With PBE, we obtain for RuMnGa2 in P4/mmm (at 6 GPa) an a-axis lattice constant of 2.997 Å, a length of lattice vector c of 5.936 Å, a D_calc of 9.203 g/cm3, an average nearest-neighbor distance ⟨dNN⟩ of 2.577 Å and a mean bond length between the Mn site and its 8 nearest neighbours of 2.607 Å.
With GLLB-SC, we obtain for PbGeO2 in Pnma (fixed CdGeO2 cell) a CBM effective mass of 0.40 m_0.
With MS2, we obtain for rutile germanium dioxide ((100)-plane biaxial strain: +2%, cell clamped out of plane) a calculated Eg (direct) of 0.947 eV. Measurements on unstrained GeO2 (rutile, P42/mnm) find an optical gap of 5.35 eV (direct-allowed transition).
With PBE+U, we obtain for Sr4VOsO8 in Cmmm a volume per atom of 14 Å³/atom.
With PET-OMat-S (machine-learned potential), we obtain for FePtNi6 in Cmcm a volume per atom of 12 Å³/atom.
With CHGNet 0.3.0 (machine-learned potential), we obtain for V2GaN MAX phase (+2% uniaxial deformation along [0001]) a volume per atom of 12 Å³/atom.
With PBE, we obtain for antiferrodistortive strontium titanate ((001)-plane biaxial strain: -3%, cell clamped out of plane) (remark: doubtful) a lowest zone-center optical phonon frequency (negative if imaginary) of -78.83 cm⁻¹.
Calculations on NaSb in P4/mmm with SCAN yield a heat of formation of -0.4 eV/atom. When NaSb (P21/c) is measured, the formation enthalpy is -66.11 kJ/mol (selected value of Hultgren et al.).
Calculations on Ti4SeTe7 in P3m1 (fixed Mo4SeTe7 cell) with PBE yield a calculated bandgap of 0.0 eV.
Calculations on quartz (silica) in P3_221 (under biaxial strain of -2% in the (0001) plane) with PBEsol yield a strain energy of 3.349 meV per atom and an average of the two in-plane principal stresses (tension taken as positive) of -1.691 GPa.
With PBEsol, we obtain for WSiAs in P4/nmm (fixed NbSiAs cell) (remark: without LO-TO splitting) a highest-frequency Γ mode without LO–TO splitting of 443 cm⁻¹.
Calculations on Ni3Cd3Te4 in Pm (under biaxial strain of -1.6% in the (010) plane) with PBEsol yield an a-axis lattice constant of 6.281 Å, a b of 4.046 Å, a length of lattice vector c of 8.591 Å, a D_calc of 7.843 g/cm3, an average nearest-neighbor distance ⟨dNN⟩ of 2.569 Å and a shortest Cd–X distance (X in the first shell) of 2.539 Å.